Calculated properties

DFT-PBEsol predicts that cubic V6GaSn in Pm-3, cubic (ferromagnetic) has a lattice constant a of 4.814 Å, a density of 7.353 g/cm³ and a mean distance to the nearest neighbour of 2.385 Å.
DFT-PBEsol predicts that pyrite-type PdSe2 has a lattice constant a of 6.151 Å, a density of 7.546 g/cm³ and a mean distance to the nearest neighbour of 2.491 Å. Measurements on PdSe2 (distorted pyrite-type orthorhombic, Pbca) find a density of 6.77 g/cm³.
DFT (r2SCAN) predicts that rhombohedral K2TaNbO6 in R3m, rhombohedral has a lattice constant a of 5.663 Å, a lattice constant c of 13.90 Å, a density of 5.782 g/cm³, a mean distance to the nearest neighbour of 2.097 Å, a shortest distance from K to its first shell of neighbours of 2.777 Å and a longest distance from K to its first shell of neighbours of 2.893 Å.
PBE+D3(BJ) gives ZrMoS4 in P-6m2 a lattice constant a of 3.337 Å, a lattice constant c of 12.03 Å, a density of 4.513 g/cm³, a mean distance to the nearest neighbour of 2.485 Å, a shortest distance from Zr to its first shell of neighbours of 2.524 Å and a longest distance from Zr to its first shell of neighbours of 2.524 Å.
DFT (r2SCAN) predicts that Ta3Nb2N5 in Amm2 (-1% biaxial strain in the (001) plane) has a lattice constant a of 2.852 Å, a lattice constant b of 2.913 Å, a lattice constant c of 25.64 Å, a density of 12.45 g/cm³, a mean distance to the nearest neighbour of 2.207 Å and a shortest distance from Nb to its first shell of neighbours of 2.218 Å.
DFT-PBE gives fluorite-type CoSi2 a lattice constant a of 5.358 Å, a density of 4.970 g/cm³ and a mean distance to the nearest neighbour of 2.320 Å. Measurements on it find a = 5.367 Å (CaF2 type (C1), X-ray diffraction) and a density of 4.95 g/cm³ (cubic).
DFT (LDA) predicts that monoclinic CdZnV2O7 in C2, monoclinic has a lattice constant a of 6.572 Å, a lattice constant b of 8.621 Å, a lattice constant c of 4.925 Å, a density of 4.766 g/cm³, a mean distance to the nearest neighbour of 1.773 Å and a β of the conventional cell of 102.0 °.
DFT-PBEsol predicts that NiAs-type TiAs in P63/mmc, hexagonal (+0.8% (0001) biaxial strain) has a lattice constant a of 3.641 Å, a lattice constant c of 6.018 Å, a density of 5.903 g/cm³, a mean distance to the nearest neighbour of 2.585 Å, a shortest distance from As to its first shell of neighbours of 2.585 Å and a longest distance from As to its first shell of neighbours of 2.585 Å. Experimentally, unstrained TiAs (β, NiAs type, P63/mmc) has a = 3.64, c = 6.15 Å.
DFT (r2SCAN) gives monoclinic HfSnS3O in Cm, monoclinic (uniaxially strained by +3.6% along [010]) a lattice constant a of 8.095 Å, a lattice constant b of 8.783 Å, a lattice constant c of 7.225 Å, a density of 5.312 g/cm³, a mean distance to the nearest neighbour of 2.241 Å and a shortest distance from Hf to its first shell of neighbours of 1.921 Å.
DFT-PBEsol predicts that tetragonal PbTiO3 in P4mm (+2% biaxial strain in the (001) plane) has a lattice constant a of 3.952 Å, a mean distance to the nearest neighbour of 2.019 Å and a shortest distance from Pb to its first shell of neighbours of 2.533 Å. Experiment gives unstrained PbTiO3 (tetragonal perovskite, P4mm) a = 3.9 Å (ceramic, 300 K, powder XRD).
DFT (r2SCAN) predicts that tetragonal CaMgHf2P4 in P4/mmm, tetragonal has a lattice constant a of 5.382 Å, a lattice constant c of 5.334 Å, a density of 5.860 g/cm³, a mean distance to the nearest neighbour of 2.667 Å, a shortest distance from Mg to its first shell of neighbours of 2.667 Å and a longest distance from Mg to its first shell of neighbours of 2.691 Å.
DFT-PBE gives hexagonal CrAl5 in P6322, hexagonal (-1.5% (0001) biaxial strain) a lattice constant a of 4.756 Å, a lattice constant c of 8.814 Å, a density of 3.594 g/cm³, a mean distance to the nearest neighbour of 2.710 Å, a shortest distance from Cr to its first shell of neighbours of 2.705 Å and a longest distance from Cr to its first shell of neighbours of 2.746 Å.
DFT-PBE predicts that orthorhombic InGaSeTe in Ima2, orthorhombic (+0.75% (001) biaxial strain) has a lattice constant a of 6.640 Å, a lattice constant b of 8.505 Å, a lattice constant c of 8.346 Å, a density of 5.512 g/cm³, a mean distance to the nearest neighbour of 2.736 Å and a shortest distance from Te to its first shell of neighbours of 2.682 Å.
DFT-PBE predicts that rhombohedral CoCu2Al in R3m, rhombohedral has a lattice constant a of 2.646 Å, a lattice constant c of 24.49 Å, a density of 7.144 g/cm³ and a mean distance to the nearest neighbour of 2.516 Å.
DFT-PBE gives K2MgPtF6 in I4/mmm (at 5 GPa) a lattice constant a of 5.563 Å, a lattice constant c of 9.543 Å, a density of 4.628 g/cm³, a mean distance to the nearest neighbour of 2.119 Å and a mean distance from the Pt site to its 4 nearest neighbours of 1.975 Å.
DFT-PBEsol gives orthorhombic Fe2Co2PdNi3 in Pmm2, orthorhombic a lattice constant a of 3.559 Å, a lattice constant b of 3.568 Å, a lattice constant c of 7.044 Å, a density of 9.503 g/cm³, a mean distance to the nearest neighbour of 2.466 Å and a shortest distance from Fe to its first shell of neighbours of 2.436 Å.